{"formula": "thortveitite-type scandium digermanate", "sg": "C2/m", "case": "lutetium at the scandium position, site fraction 1/8", "xc": "DFT (r2SCAN)", "calculated max. energy gap near EF [eV]": 4.993, "calculated gap between the highest occupied and lowest unoccupied levels [eV]": 4.993}
{"formula": "Zn2CdTe3", "sg": "Cm", "xc": "DFT (r2SCAN)", "calculated max. energy gap near EF [eV]": 1.481, "calculated gap between the highest occupied and lowest unoccupied levels [eV]": 1.481}
{"formula": "trizinc divanadate", "sg": "Cmce", "xc": "DD-r2SCANH", "calculated max. energy gap near EF [eV]": 5.070, "calculated gap between the highest occupied and lowest unoccupied levels [eV]": 5.070, "expt.": "band gap 2.96 eV (powder, UV-vis absorption edge with integrating sphere)"}
{"formula": "HgCu2SiS4", "sg": "Pmn21", "case": "chromium at the mercury position, site fraction 1/4", "xc": "r2SCAN+rVV10", "calculated max. energy gap near EF [eV]": 0.294, "calculated gap between the highest occupied and lowest unoccupied levels [eV]": 0.285}